DFT results

tetragonal ordered Mg0.5Zn0.5S in I-42d, No. 122
functional: GGA-PBEsol
average volume per atom: 20.8 Å^3/atom

Rb2Li2SSe in P4mm
functional: GGA-PBEsol
average volume per atom: 24.5 Å^3/atom

tetragonal Zn4O3S in I-42m, No. 121
functional: optB88-vdW
average volume per atom: 14.0 Å^3/atom

L10 ZnPt
functional: HSE12
average volume per atom: 14.2 Å^3/atom
experiment: volume 14.40 Å³/atom (diffraction)

LuInSi2O7 in C2
functional: MACE-MPA-0 (machine-learned potential)
average volume per atom: 12.6 Å^3/atom

monoclinic Ta2VFeCo2 in C2/m, No. 12
functional: r2SCAN+rVV10
average volume per atom: 12.8 Å^3/atom

Ba2CaMgN8 in C2
functional: r2SCAN meta-GGA
average volume per atom: 15.9 Å^3/atom

tetragonal MgIr2Ga in P4/mmm, No. 123
functional: TM
average volume per atom: 13.9 Å^3/atom

ZrSnPtS6 in Cm
functional: r2SCAN+D3(BJ)
average volume per atom: 21.4 Å^3/atom

rhombohedral ordered BaS0.5Te0.5 in R3m, No. 160
functional: GGA-PBEsol
average volume per atom: 48.8 Å^3/atom

Mg4ZnO5 in I4/mmm, at 9 GPa
functional: rigid-ion Morse (force field)
average volume per atom: 9.0 Å^3/atom

hexagonal Hf2Mn2Al3 in P6/mmm, No. 191
functional: GGA-PBEsol
remark: not the ground state
average volume per atom: 15.7 Å^3/atom

tetragonal CaAuZn2Sn in I4mm, No. 107
functional: PET-MAD-S 1.6 (machine-learned potential)
average volume per atom: 21.4 Å^3/atom

tetragonal ordered In0.5Ga0.5As0.5Sb0.5 in P-4m2, No. 115
functional: PBEsol+D3
average volume per atom: 27.9 Å^3/atom

tetragonal Li2BaAsP in I4mm, No. 107
functional: MS-PBEl
average volume per atom: 21.3 Å^3/atom

In3Ga2AsSb4 in R3m
functional: SOGGA
average volume per atom: 30.6 Å^3/atom